CsNdSe2 (R-3m); HSE06; computed electronic band gap 2.6 eV
Sr2SnSiGe (Pm); HSE06; computed electronic band gap 0.0 eV
In5NAs4 (Imm2); vdW-DF-C09; computed electronic band gap 0.0 eV
Al2AgLi (P4/mmm), on the lattice of PdAgAl2; HSE06; computed electronic band gap 0.0 eV
Pb3ZrSr4O12 (P-1); HISS; computed electronic band gap 2.8 eV
SrMgAg2In2 (P-3m1), +3% shear strain between [1-100] and [0001]; LDA (VWN); computed electronic band gap 0.0 eV
In2LuTe2S2 (Cm); HSE06; computed electronic band gap 0.0 eV
ScNbO4 (scandium orthoniobate) (I41/a); r²SCAN; computed electronic band gap 3.8 eV; vs measured: ScNbO4 (P2/c): optical gap 4.8 eV (from a fit with excitons, not a Tauc plot, at room temperature, by diffuse reflectance, on a powder)